## HfTiVN3 in P-3m1, P-3m1 order with 33% unlike pairs
TPSS results
remark: doubtful: it includes the strain energy of another functional's geometry
energy relative to the P3m1 order: -1.515 meV/atom

## HfZr2Nb2N5 in R3m
DFT (PBE) results
lowest optical phonon at the zone centre (negative if imaginary): 92.81 cm⁻¹

## GaBAsSb in R3m
PBE+D3(BJ) results
lowest optical phonon at the zone centre (negative if imaginary): 64.63 cm⁻¹

## tetragonal yttrium tantalate (YTaO4) in No. 115
r2SCAN meta-GGA results
remark: doubtful: it includes the strain energy of another functional's geometry
formation energy: -3.36 eV per atom
experimental value: YTaO4 (M' monoclinic, P2/c): formation enthalpy = -2067 kJ/mol, or -3.571 eV/atom (powder, 298 K, oxide melt solution calorimetry with literature oxide enthalpies)

## GeSiO4 in Cmmm
BLYP results
formation energy: -2.09 eV per atom

## orthorhombic KAlRu2O6 in No. 44, ε_biax = -0.5% in the (001) plane
r2SCAN meta-GGA results
longest distance from K to its first shell of neighbours: 2.551 Å
strain normal to the (001) plane: 0.444 %

## orthorhombic CrMn5GaGe in No. 38
DFT (PBEsol) results
remark: doubtful
magnetic moment: 0.78 μB per atom

## Sc2InGaO6 in R3, R3 order with 62% unlike pairs
PW91 results
remark: doubtful: it includes the strain energy of another functional's geometry
formation energy: -2.62 eV per atom